First-principles data

Calculations on RhPt (11-20) (space group R-3m, rhombohedral) (5.4 Å film) with GGA-PBEsol yield an electronic density of states near the Fermi level (within about 0.2 eV) of 2.002 states/eV per atom.
With GGA-PBEsol, we obtain for HfTiSi2 (010) (space group Pmc21, orthorhombic) (10.2 Å film) a surface energy σ of 2.61 J m⁻².
With GGA-PBE, we obtain for the (110) surface of FePt2Hg (space group P4/mmm) (8.1 Å film) an E_vac − EF of 4.79 eV.
Calculations on a neutral vacancy on the N sublattice (V_{N}) (site 7 of 8) in Ge5SiN8 (space group Pm, monoclinic) (28-atom cell, from the pure elements) with GGA-PBE (remark: doubtful: it includes the strain energy of another functional's geometry) yield an energy of formation of 2.00 eV.
Calculations on MgZn3O4 (010) (space group Cm, monoclinic) (4.9 Å film) with GGA-PBE yield a surface energy σ of 1.03 J m⁻².
Calculations on Li4Ag2PbBi (space group R3m) with PBE+D3 yield an electronic density of states near the Fermi level (within about 0.2 eV) of 0.203 states/eV per atom.
When SiO2 (amorphous) is measured, the ionisation energy is 9.4 eV. Calculations on the (0001) surface of alpha-quartz SiO2 (space group P3221) (9.1 Å film) with GGA-PBE yield an ionization potential (IP) of 8.34 eV.
Experiment gives Pd3P2S8 (P-3m1) a band gap of 2.2 eV. With r²SCAN+D3(BJ), we obtain for Pd3P2S8 (space group P-3m1, trigonal) a computed widest DOS gap near the Fermi level EF of 1.688 eV and a computed electronic gap between occupied and empty levels of 1.688 eV.
With PBE+rVV10L+U, we obtain for a two-dimensional structure of VOBr a maximum local spin moment of 1.989 μ_B.
As measured, AlN (Fm-3m) has a = 4.045 Å (powder). As measured, AlN (hexagonal, P63mc) has a density of 3.26 g/cm³ (theoretical). With GGA-PBEsol, we obtain for AlN (space group Fm-3m) an a-axis length of 4.045 Å, a mass per unit volume of 4.114 g/cm3, an average nearest-neighbor distance ⟨dNN⟩ of 2.022 Å and a shortest interatomic contact of 2.022 Å.
With HSE, we obtain for Li2ClI (11-20) (space group R-3m, rhombohedral) (8.0 Å film) a computed band-gap energy of 4.89 eV.
With HSE, we obtain for a two-dimensional structure of SnO2 an ionization potential (IP) of 9.60 eV.
With MACE-MPA-0 (machine-learned potential), we obtain for W2MoGeSi5 (space group Cm) a lowest q = 0 optical phonon frequency ν_opt (minus sign if imaginary) of 134.5 cm-1.
Calculations on Ga3PAs2 (10-10) (space group P63mc, hexagonal) (10.2 Å film) with PBE+D3 yield a computed band-gap energy of 1.03 eV.
Calculations on In3Ga2P5 (space group I-4m2, tetragonal) with PET-OMAD-S (machine-learned potential) yield a C44 of 45.06 GPa, a Poisson's ratio νH in the Hill approximation of 0.288, a calculated Vickers hardness (empirical relation) of 5.223 GPa, a longitudinal acoustic velocity (polycrystalline average) of 5.038 km/s, a speed of sound (shear waves, polycrystal) of 2.751 km/s and an elastic Debye temperature θD of 320.2 K.
With EAM (force field), we obtain for TiAl4 (001) (space group Immm, orthorhombic) (7.0 Å film) a surface energy σ of 0.90 J m⁻².
With GGA-PBE, we obtain for F substituting for O in rutile HfO2 (space group P42/mnm) (12.5% F) (remark: doubtful: the moment doesn't fit the electron count, so bands are partly filled on this k-mesh) a total spin moment ms of the cell of 0.695 μ_B and a maximum local spin moment of 0.225 μ_B.
Calculations on Fe5PtNi4 (110) (space group P4/mmm, tetragonal) (7.2 Å film) with GGA-PBEsol yield a total magnetic moment per atom of 1.69 μ_B/atom.
Calculations on the (11-20) surface of Mg2SSe (space group R3m) (6.2 Å film) with r²SCAN (remark: doubtful: it includes the strain energy of another functional's geometry) yield a surface energy σ of 0.61 J m⁻².
With MACE-MPA-0+D3(BJ) (machine-learned potential), we obtain for a sheet of 1T-SnSe2 (space group P-3m1) (2 layers) a cleaving energy of 0.39 J m⁻².
With GGA-PBE, we obtain for a B atom occupying a C lattice site (B_{C}) in Nb5C2N3 (space group P-6m2, hexagonal) (1 in 8) an electronic density of states near the Fermi level (within about 0.4 eV) of 0.455 states/eV per atom.
Calculations on a neutral H interstitial defect (H_{i}) in C15 YIr2 (space group Fd-3m, cubic) (24-atom cell, Y-rich) with GGA-PBEsol yield an energy of formation of 0.26 eV.
Calculations on layered LiTiO2 (11-20) (space group R-3m, rhombohedral) (5.8 Å film) with GGA-PBEsol yield an average nearest-neighbor distance ⟨dNN⟩ of 1.928 Å, a vertical distance between the film's topmost and bottommost nuclei of 4.298 Å and a shortest interatomic contact of 1.897 Å.
Calculations on the (11-20) surface of CoAl2 (space group P-3m1) (5.5 Å film) with GGA-PBEsol yield a total magnetic moment per atom of 0.29 μ_B/atom.